| Compound | Space group | experiment | Method | Result |
|---|---|---|---|---|
| CsCl-type LaAg | - | C11 = 60.3 GPa (270 K, elastic constant measurement), C12 = 43.2 GPa (270 K, elastic constant measurement), C44 = 20.9 GPa (270 K, elastic constant measurement) | DFT (r2SCAN) | isotropic Poisson's ratio 0.353; elastic constant C11 72.9 GPa; elastic constant C12 46.4 GPa; elastic constant C13 46.4 GPa; elastic constant C33 72.9 GPa; elastic constant C44 22.0 GPa |
| 1T-TiSe2 | P-3m1 | a = 3.53 Å (hexagonal) | r2SCAN+D4 | lattice constant a 3.548 Å; lattice constant c 6.144 Å |